DFT results

At the GGA-PBEsol level, Si3 W5 in I4/mcm, No. 140 (under biaxial strain of +1.6% in the (110) plane) shows a V/N of 14.5 A^3/atom.

At the r2SCANh level, N in P-1, No. 2 (uniaxial strain ε = -0.75% along [010]) shows a calculated bandgap energy of 8.39 eV. Experiment gives N2 (Pa-3) an optical gap of 8.5 eV (film, 6 K, VUV absorption).

At the MS0 level, Au1 Ca2 Cl1 O2 in R-3m, No. 166 (remark: doubtful) shows a directionally averaged hole effective mass (harmonic mean) of 7.697 m0.

According to r2SCAN+D3(BJ), Hf1 S8 Ta2 V1 in P2/m, No. 10 has an E_form of -1.38 eV per atom.

According to r2SCAN+rVV10, S1 Sc2 Se2 in R3m, No. 160 has a V/N of 23.3 A^3/atom.

According to MACE-MPA-0 (machine-learned potential), Fe4 Ga1 Hf3 in R-3m, No. 166 has a bulk modulus of 155 GPa.

According to SOGGA11, Ag1 Al4 Co1 Ru3 in Fmm2, No. 42 (under biaxial strain of +3.6% in the (001) plane) has a spin polarization near the Fermi level of -36.13 % and a largest local spin magnetic moment μ_spin of 1.615 μB.

At the GLLB-SC level, 2H-AgAlO2 (shear strain of +3.6% between the [11-20] and [1-100] directions) (remark: doubtful) shows a directionally averaged hole effective mass (harmonic mean) of 2.738 m0.